1. (110)-oriented YScN₂ surface (I4₁/amd, #141), 13.3 Å film: HSEsol calculated band gap 1.4 eV
2. (001)-oriented BaSiF₆ surface (Fm-3m, #225), 12.8 Å film: HISS+SOC calculated min. direct gap 9.452 eV
3. HgPF₆Br, indium substitutional on mercury in a sheet, 25% In: r2SCAN (remark: doubtful) work function 7.5 eV
4. SrCuAs, film with its surfaces parallel to the (11-20) planes, about 8 Å thick (on the ordered crystal's own axes), with Bi for the outermost As: r2SCAN work function 3.2 eV
5. (010)-oriented Cd₃SSe₂ surface (Cc, #9), 12.7 Å film: PBEsol VBM depth below vacuum 5.7 eV
6. (100)-oriented Au₂Ag₃ surface (Fdd2, #43), 9.7 Å film: EAM (force field) (remark: doubtful: the cells may differ in a second way, such as a distortion that only some of them made, so their differences needn't come from the stated change) surface energy σ 0.8 J/m^2
7. CuB₂C₈N₈ (C2/m, #12), 2D slab, 1 layer: r2SCAN+D3(BJ) cleavage energy Ecl 0.4 J/m^2
8. (10-10)-oriented ScZr₈ surface (P6/mmm, #191), 14.9 Å film: PBEsol surface energy σ 2.0 J/m^2
9. D019 Fe₃Ga (P6₃/mmc, #194): r2SCAN-L total spin magnetic moment of the cell 39.8 μ_B, maximum spin magnetic moment on a single atom 2.287 μ_B; vs experiment: Fe3Ga (Fm-3m): ordered moment = 2.18 μB (for Fe, 298 K, site D)
10. Zr₂TiS₄Se₂ (Cm, #8): rVV10 mean interlayer distance 5.916 Å
11. MgW₄Ir₅ (P4/mmm, #123): r2SCAN electronic DOS in a window of about ±0.2 eV centered on the Fermi energy 0.430 states/eV per atom
12. CaSn2Te3, (001) film, about 13 Å thick ({110} on the underlying cubic axes): HSE06 VBM depth below vacuum 5.0 eV
13. CuInS₂ (Pnma, #62): PBEsol mean atomic volume 19 A^3/atom; vs experiment: CuInS2 (I-42d): volume = 21.20 Å³/atom (diffraction)
14. Bi₃Sb₃Se₄S₂Te₃ (P1, #1): PET-OMat-S+D3(BJ) (machine-learned potential) mean atomic volume 28 A^3/atom
15. In₂GaN₃ (P31m, #157), neutral indium antisite on the gallium site, 36-atom cell, from the pure elements: HSE06 (remark: doubtful: it includes the strain energy of another functional's geometry) ΔEf 1.1 eV
16. Cu₂HgGeS₂Te₂ (Fmm2, #42): PBEsol E_form -0.2 eV/atom
17. VMnCoSi (F-43m): optPBE-vdW net magnetic moment μ 0.2 μB per atom
18. CsAuZnTe₂ (Cmme, #67): PET-OMat-S (machine-learned potential) B0 15 GPa
19. CoNi₂Cu₃Al₆ (Cmmm, #65), neutral nickel antisite on the copper site (next to 8 Al, 3 Cu and 3 Ni), 24-atom cell: r2SCAN average outward displacement of the defect's nearest neighbors -0.018 Å, largest displacement of a host atom 0.041 Å
20. (010)-oriented Y₆C₂NTe₃ surface (C2/m, #12), 16.9 Å film: LDA electronic DOS in a window of about ±0.2 eV centered on the Fermi energy 0.340 states/eV per atom
21. (010)-oriented SrZnSn₂ surface (P2₁/m, #11), 11.3 Å film: HSE06 electronic DOS in a window of about ±0.2 eV centered on the Fermi energy 0.342 states/eV per atom
22. (100)-oriented B11 TiAu surface, 5.0 Å film: r2SCAN+SOC work function 3.9 eV
23. Cs₂BaCd₂Te₄ (P-1, #2), iodine substitutional on tellurium (3-fold site), 1 in 12: r2SCAN lattice parameter a 4.952 Å, lattice parameter b 9.165 Å, unit cell dimension c 9.486 Å, doped-site bond distance d_avg, averaged over the 3 nearest neighbours 3.272 Å, relative change in volume per atom 1.792 %
24. (010)-oriented CsTl₄I₅ surface (Immm, #71), 10.6 Å film: GAM calculated band gap 2.6 eV